First-principles data

With HSE12s, we obtain for Sr4Mg5La in P4/mmm, tetragonal a calculated electronic band gap of 0.00 eV.

Calculations on Cd2SSe in I4_1/amd, tetragonal with GGA-PBEsol yield a density of states within about 0.4 eV of the Fermi energy of 0.274 states/eV per atom.

With GGA-PBEsol, we obtain for FePd2Ni6 in C2/m, monoclinic a net magnetization of 0.82 μ_B/atom.

Calculations on rhombohedral BiFeO3 in R3c with DD-PBE0 yield a calculated largest Eg near the Fermi energy of 2.079 eV, a calculated occupied-unoccupied gap of 2.079 eV and a largest atomic spin magnetic moment of 3.807 μB. When it is measured, the ordered moment is 4.11 μB (rhombohedrally distorted perovskite, single crystal, for Fe).